Computed values

[PBE] HfNbC2 (space group P4/mmm), 1 + 1 superlattice: theoretical band gap = 0.00 eV
[LDA] AgAl2Ti (space group P3m1): theoretical band gap = 0.00 eV
[optB88-vdW] zinc-blende ZnS (space group F-43m), +1.5% biaxial strain in the (001) plane: theoretical band gap = 1.84 eV; vs expt.: unstrained ZnS (sphalerite, F-43m): band gap = 3.54 eV (298 K)
[GW (G₀W₀@LDA)] C2Cs2Pt (space group P-3m1): theoretical band gap = 1.71 eV
[r2SCAN] CuPt3 (space group Pm-3m), on the lattice of Au3Cu: theoretical band gap = 0.00 eV
[PBEsol] MgAgSb (magnesium silver antimonide) (space group F-43m), at 3 GPa: theoretical band gap = 0.00 eV; vs expt.: MgAgSb (I-4c2) at ambient pressure: band gap = 0.16 eV (estimate from experiment)
[r2SCAN] hcp lanthanum metal (space group P63/mmc), -0.75% biaxial strain in the (10-10) plane: theoretical band gap = 0.00 eV; vs expt.: unstrained La (fcc, Fm-3m): band gap = 0 eV (a metal, no gap)
[HSE06] half-Heusler NiSiTi, at 5 GPa: theoretical band gap = 1.06 eV
[r2SCAN] NbW3 (space group Pm-3m), on the lattice of NbIr3: theoretical band gap = 0.00 eV
[rev-vdW-DF2] TiRhAl2 (space group P3m1), on the lattice of TiAgAl2: theoretical band gap = 0.00 eV
[LDA] CuRhTi2 (space group P4/mmm), on the lattice of RhCuAl2: theoretical band gap = 0.00 eV
[HSE06@PBE] B1 potassium bromide: theoretical band gap = 5.59 eV; vs expt.: band gap = 7.4 eV
[HSE06] InAl2Sb3 (space group P3m1): theoretical band gap = 1.49 eV
[GW (G₀W₀@PBE)] α-MgH2 (space group P42/mnm), +0.5% uniaxial strain along [110]: theoretical band gap = 5.65 eV
[HSE03] AuI (gold monoiodide) (space group F-43m): theoretical band gap = 0.48 eV
[GW (G₀W₀@PBE)] MgBe2N2 (space group P-3m1), +0.5% uniaxial strain along [0001]: theoretical band gap = 5.59 eV
[HSE06@PBE] CaP2Zn2 (space group P-3m1): theoretical band gap = 1.58 eV
[GW (G₀W₀@PBE)] hawleyite (cadmium(II) sulfide): theoretical band gap = 1.98 eV; vs expt.: band gap = 2.42 eV (sphalerite, 298 K)
[AM05] In3Lu (space group Pm-3m): theoretical band gap = 0.00 eV; vs expt.: band gap = 0 eV (a metal, no gap)
[LDA] rock-salt sodium hydride, at 3 GPa: theoretical band gap = 3.61 eV
[PBE+D3(BJ)] berndtite (tin(IV) sulfide) (space group P-3m1), +2% biaxial strain in the (0001) plane, other dimensions held: theoretical band gap = 1.08 eV; vs expt.: SnS2 (P-3m1): band gap = 2.28 eV (single crystal, p-type, halogen-free vapor transport, 5% excess sulfur)
[GW (G₀W₀@PBE)] C2GePb (space group P-4m2): theoretical band gap = 0.93 eV
[PBEsol] CN2Nb2W (space group P3m1): theoretical band gap = 0.00 eV
[LDA] Hf2TiC3 (space group Immm): theoretical band gap = 0.00 eV